DFT results

Heusler YPd2Pb (Fm-3m) by PBEsol (remark: without LO-TO splitting) → highest phonon wavenumber at q = 0 (without LO–TO splitting) 156 1/cm
zinc-blende GaAs (F$\bar{4}$3m), +2.4% equibiaxial strain in (001) by PBEsol → bulk elastic modulus 61 GPa [measured: unstrained GaAs (cubic, F-43m): bulk modulus 75 GPa]
MgCd2Se3 (I-4m2) by LDA → calculated band gap 0.93 eV
SnZnSe2 (P-4m2) by PET-MAD-S 1.6 (machine-learned potential) → lowest optical phonon frequency at Γ (imaginary shown as negative) 31.96 1/cm
cubic CaF$_{2}$, -1% equibiaxial strain in (001) by PBE → m$_{e}$* 0.55 m₀
CaSi$_{2}$Ge$_{2}$ (P$\bar{3}$m1) by PBE+D3(BJ) → ΔH$_{f}$ -0.15 eV/atom
hexagonal MgB$_{2}$, -2.4% equibiaxial strain in (11$\bar{2}$0) by PBEsol (remark: without LO-TO splitting) → highest phonon wavenumber at q = 0 (without LO–TO splitting) 715 1/cm
fcc Cu, +3% [111] uniaxial strain, lateral dimensions fixed by PBEsol → nearest-neighbor distance averaged over all atoms 2.519 Å, shortest bond length from Cu to its first coordination sphere 2.519 Å, maximum distance from Cu to its first-shell neighbors 2.570 Å
fluorite-type BaF$_{2}$, under an applied pressure of 2.5 GPa by PBEsol+D3(BJ) → volume per atom 18.2 Å³/atom [measured: BaF2 (Fm-3m) at ambient pressure: volume 19.86 Å³/atom (diffraction)]
Zr$_{2}$VCN$_{2}$ (P$\bar{3}$m1) by PBEsol (remark: doubtful) → lowest optical phonon frequency at Γ (imaginary shown as negative) 159.5 1/cm
In$_{2}$BPAs$_{2}$ (I$\bar{4}$m2) by LDA → volume per atom 21.3 Å³/atom
diamond (C), -1% equibiaxial strain in (001) by PBE+D3(BJ) → calculated band gap 4.13 eV [measured: unstrained C (diamond, Fd-3m): band gap 5.5 eV]
ordered Hf$_{0.75}$Zr$_{0.25}$N (Pm$\bar{3}$m), lattice parameters set to Hf$_{3}$TiN$_{4}$ values by HSE06 → calculated band gap 0.00 eV
In2AsN (P-4m2) by PBE+D3(BJ) (remark: doubtful: it includes the strain energy of another functional's geometry) → InAs–InN mixing energy (F$\bar{4}$3m endmembers as reference) 188.4 meV/atom
ordered Ga$_{0.5}$Al$_{0.5}$P (P3m1), under an applied pressure of 8 GPa by PBEsol → volume per atom 18.7 Å³/atom
ordered Mg$_{0.5}$Zn$_{0.5}$O (P4/mmm), under biaxial strain of +2.4% in the (001) plane, other dimensions fixed by PBEsol → m$_{e}$* 0.22 m₀
alpha-Ti, under an applied pressure of 12 GPa by PBEsol → volume per atom 15.3 Å³/atom [measured: Ti (P63/mmc) at ambient pressure: volume 17.66 Å³/atom (diffraction)]
AgAl (P2/m) by LDA → calculated band gap 0.00 eV
BeTe (F-43m) by PBEsol on HSE06 bands + spin-orbit coupling → direction-averaged μ$_{e}$ at room temperature 460.0 cm² V⁻¹ s⁻¹, orientation-averaged mobility of holes at room temperature 626.9 cm² V⁻¹ s⁻¹ [measured: hole mobility 20 cm²/(V s) (zincblende, 298 K)]
MgAuSn (P63mc) by r2SCAN → DOS within ~0.2 eV of E$_{F}$ 0.326 states/eV per atom, direction-averaged Drude plasma frequency 6.094 eV, ħω_p,ab 6.317 eV, bare c-axis plasma frequency ω$_{p}$,c 5.621 eV, orientationally averaged ρλ figure of merit 13.56 10⁻¹⁶ Ω m², in-plane ρλ product 12.75 10⁻¹⁶ Ω m²
NbCu (P6$_{3}$/mmc) by PW91 → volume per atom 16.8 Å³/atom
HfCu$_{2}$In (Fm$\bar{3}$m) by PBEsol → volume per atom 15.7 Å³/atom
ScInAlN3 (P3m1), +3% uniaxial strain along [0001], other dimensions held by PET-OMat-S (machine-learned potential) (remark: without LO-TO splitting) → highest phonon wavenumber at q = 0 (without LO–TO splitting) 618 1/cm
Ti$_{2}$VCN$_{2}$ (P3m1) by PBEsol (remark: without LO-TO splitting) → highest phonon wavenumber at q = 0 (without LO–TO splitting) 680 1/cm